When ordered Sn₀.₆Si₀.₃Ge₀.₁ [R3m, no. 160] (at 3 GPa) is calculated with HSE06, the calculated bandgap is 0.27 eV.
When TaAu [Cmmm, no. 65] is calculated with HSEsol, the calculated bandgap is 0.00 eV.
We ran r2SCAN on Ba₂SrAs₂ [P-3m1, no. 164] and found that its calculated bandgap is 0.70 eV.
We ran r2SCAN on AgBGeO₄ [I-4, no. 82] and found that its calculated bandgap is 2.27 eV.
When BaNi2Si [R-3m] is calculated with PBEsol+DMFT, the calculated bandgap is 0.00 eV.
We ran r2SCAN on InAl3As3Bi [P3m1] and found that its calculated bandgap is 0.16 eV.
We ran DD-PBE0 on BeTe [F-43m, no. 216] (+1% biaxial strain in the (111) plane) and found that its calculated bandgap is 2.71 eV. In the lab, unstrained BeTe (F-43m) shows a band gap of 2.8 eV.
When LiO [P42/mnm] (-2% biaxial strain in the (001) plane) is calculated with HSE06, the calculated bandgap is 5.52 eV. Measurements on unstrained LiO (P63/mmc) find an optical gap of 3.0 eV (powder, 295 K, UV/Vis diffuse reflectance).
When LaAu4Pd [F-43m] is calculated with HISS, the calculated bandgap is 0.00 eV.
When TaNbW10 [P-1] is calculated with r2SCAN+SOC, the calculated bandgap is 0.00 eV.
When YCd₂PO₆ [R-3, no. 148] is calculated with HSE06, the calculated bandgap is 3.63 eV.
We ran HSE06 on Al₃PAs₂ [I-4m2, no. 119] (+2% biaxial strain in the (001) plane) and found that its calculated bandgap is 1.95 eV.
When LiZrPtIn [F-43m, no. 216] (+1% biaxial strain in the (001) plane) is calculated with HSE06, the calculated bandgap is 1.40 eV.
When SnGe₆C [P3m1, no. 156] (+1.5% uniaxial strain along [0001]) is calculated with HSE06, the calculated bandgap is 0.00 eV.
When Ti₃Zn₂Ga [Cmmm, no. 65] is calculated with PBEsol, the calculated bandgap is 0.00 eV.
When Rb₂ZnCl₄ [I4/mmm, no. 139] is calculated with WC, the calculated bandgap is 3.23 eV.
When CoRuAu₂ [I-4m2, no. 119] is calculated with PBEsol+DMFT, the calculated bandgap is 0.00 eV.
We ran HSE06 on HfPtS₂Se₂ [C2/m, no. 12] and found that its calculated bandgap is 0.74 eV.
When Ti₂ZrAl₆ [P6/mmm, no. 191] is calculated with HSE06, the calculated bandgap is 0.00 eV.
When SrMg₃S₄ [P4/mmm, no. 123] is calculated with LDA, the calculated bandgap is 2.11 eV.
When Mg3ZnSe4 [Cm] is calculated with evGW0@r2SCAN, the calculated bandgap is 3.87 eV.
When MgAg₂SnSSe₃ [Cm, no. 8] is calculated with optB88-vdW (remark: doubtful: the gap is so narrow that the bands may be crossed or inverted), the calculated bandgap is 0.04 eV.
We ran BLYP on spinel CdIn₂O₄ [Fd-3m, no. 227] (-0.5% uniaxial strain along [001]) and found that its calculated bandgap is 1.17 eV.
We ran HSE06 on Al₂B₅N₆P [R3m, no. 160] (+3% biaxial strain in the (0001) plane, other dimensions held) and found that its calculated bandgap is 0.82 eV.
When dolomite CaMgC₂O₆ [R-3, no. 148] (+1.5% uniaxial strain along [0001]) is calculated with DD-RSH-CAM, the calculated bandgap is 10.14 eV.
We ran PBE0-1/3 on IrBiS [P213] and found that its calculated bandgap is 2.74 eV.
We ran PBEsol on Cu2InGaSe4 [I-42m] (on the lattice of Cu2InGaS4) and found that its calculated bandgap is 0.26 eV.
When Cu3TaS3Te [R3m] is calculated with TM, the calculated bandgap is 1.55 eV.
We ran HISS on CoZnSi [P21/m] and found that its calculated bandgap is 0.00 eV.
When Li₆InSn [P-6m2, no. 187] is calculated with HSE12s, the calculated bandgap is 0.00 eV.
We ran r2SCAN on BeHgS₂ [P-4m2, no. 115] and found that its calculated bandgap is 1.49 eV.
When MnCoZn₄ [P4/mmm, no. 123] is calculated with PBEsol+SOC, the calculated bandgap is 0.00 eV.